{"formula": "monoclinic Cu2GeS3", "sg": "Cc, no. 9", "xc": "MS2", "compression modulus [GPa]": 81}
{"formula": "rock-salt TaC", "sg": "Fm-3m, no. 225", "xc": "RPBE", "compression modulus [GPa]": 314, "measured": "bulk modulus = 330 GPa (298 K, isothermal)"}
{"formula": "half-Heusler SnNiZr", "xc": "HSE06+D3", "compression modulus [GPa]": 148}
{"formula": "LaPO4", "sg": "P21/c, no. 14", "xc": "BEEF-vdW, Reuss's bound, as under hydrostatic pressure", "compression modulus [GPa]": 96, "measured": "bulk modulus = 99 GPa (monazite)"}
{"formula": "B1 CaSe", "xc": "revPBE", "compression modulus [GPa]": 44, "measured": "bulk modulus = 51 GPa (equation of state)"}
{"formula": "zircon-type LuPO4", "sg": "I41/amd, no. 141", "xc": "BLYP, Reuss's bound, as under hydrostatic pressure", "compression modulus [GPa]": 128, "measured": "bulk modulus = 184 GPa (powder, high-pressure X-ray diffraction)"}
{"formula": "CoBr2", "sg": "P-3m1", "xc": "LDA, Reuss's bound, as under hydrostatic pressure", "compression modulus [GPa]": 26, "measured": "bulk modulus = 24.9 GPa"}
{"formula": "AlSmO3", "sg": "Pnma, no. 62", "xc": "HSEsol", "compression modulus [GPa]": 208, "measured": "bulk modulus = 198 GPa (perovskite, isotropic aggregate)"}